Computed values

MgZnW2O8 (P2) by GGA-PBE (remark: doubtful) -> direction-averaged hole mass m_h (harmonic mean) 2.362 mₑ
LiVI4, 2D sheet by DFT-LDA (remark: not the ground state) -> average nearest-neighbour interatomic distance 2.725 Å, separation of the outermost nuclei along the surface normal 3.187 Å, lattice parameter a 3.876 Å, unit-cell edge length b 6.912 Å, average V-site bond length (6 nearest neighbors) 2.717 Å
GeSi2N4 (Imma, #74), under +3.38% shear between [010] and [001] by GFN1-xTB (tight binding) -> ΔE vs. the undeformed cell 5.869 meV/atom, shearing stress 5.896 GPa
B3Al2Sb5 (I-4m2, #119) by r2SCAN0 -> calculated E_gap 1.43 eV
ordered Sn0.5Ge0.5O (Pmn2_1, #31) by rev-vdW-DF2 (remark: doubtful) -> average electron effective mass 0.51 mₑ
AsAlB2N4 (P3m1, #156) by PBE+D3(BJ) -> D(E) averaged from about 0.4 eV below to about 0.4 eV above E_F 0.257 states/eV per atom
wurtzite AlN (P63mc) by DFT-LDA -> polycrystalline shear modulus in the Voigt-Reuss-Hill approximation 128.2 GPa, aggregate Young's modulus Y (VRH) 317.7 GPa, C11 393.9 GPa, C12 133.1 GPa, C13 102.5 GPa [experiment: shear modulus 130 GPa, Young's modulus 310 GPa (ceramic, 99.8% pure), C11 410.5 GPa (single crystal, 300 K), C12 149 GPa (wurtzite, 298 K), C13 100 GPa (wurtzite, 300 K)]
Fe2Co3Ni3 (P-4m2, #115), under +4.5% shear between [110] and [001] by MEAM (force field) -> ΔE vs. the undeformed cell 7.148 meV/atom, shearing stress 4.511 GPa
ordered Sc0.6Al0.4N (C2/m, #12) by DFT-LDA -> direction-averaged hole mass m_h (harmonic mean) 0.423 mₑ
Th5Sb3 (P6_3/mcm, #193), under 8 GPa by r2SCAN meta-GGA -> relative volume variation -8.246 %
Hg5Se2Te3 (R-3m), on the lattice of Cd5Se2Te3 by DFT-LDA (remark: doubtful) -> D(E) averaged from about 0.2 eV below to about 0.2 eV above E_F 0.481 states/eV per atom
ZrTiV2Co4Si4 (Pm), -2% biaxial strain in the (001) plane by GGA-PBE -> calculated E_gap 0.00 eV
AuAgSn8 (C222, #21), (001) in-plane biaxial strain of -1.5% by SevenNet-l3i5 (machine-learned potential) -> average volume per atom 26.2 Å3/atom
titanium(III) nitride, (001) in-plane biaxial strain of +3% by GFN1-xTB (tight binding) -> average volume per atom 9.5 Å3/atom [experiment: unstrained TiN (Fm-3m): volume 9.51 Å³/atom (diffraction)]
Pb4SnS3Te2 (I4mm, #107), biaxially strained by +3% in the (001) plane, cell otherwise fixed by DFT-LDA -> ΔE vs. the undeformed cell 20.07 meV/atom, mean in-plane stress (negative in compression) 3.621 GPa
ZrNbSn2S4Se4 (P3m1, #156) by rev-vdW-DF2 -> D(E) averaged from about 0.4 eV below to about 0.4 eV above E_F 0.314 states/eV per atom
NbW3S7Se (Pm), -1% biaxial strain in the (001) plane by GFN1-xTB (tight binding) -> calculated E_gap 0.00 eV
zirconium disulphide, 2D sheet by WC -> lowest zone-center optical phonon frequency (negative if imaginary) 156.9 cm-1
TiO2 (P6222), -1% biaxial strain in the (10-10) plane by GLLB-SC -> average electron effective mass 1.44 mₑ [experiment: unstrained TiO2 (anatase, I41/amd): electron mass 1 m_e (single crystal)]
B2AlP2As (P3m1, #156) by GGA-PBEsol -> average volume per atom 15.0 Å3/atom
Au2CuSn3 (C2/m, #12), uniaxial strain ε = +2% along [010] by GGA-PBE (remark: doubtful) -> ΔE vs. the undeformed cell 0.523 meV/atom
Li6In5Al (P3m1, #156), under 5 GPa by GGA-PBE -> calculated E_gap 0.00 eV
LaTiO2S (P4/mmm, #123) by PET-OMat-S (machine-learned potential) -> C44 14.31 GPa, VRH Poisson's ratio 0.348
Ta4Co7Cu (C2/m, #12) by DFT-LDA -> D(E) averaged from about 0.4 eV below to about 0.4 eV above E_F 1.339 states/eV per atom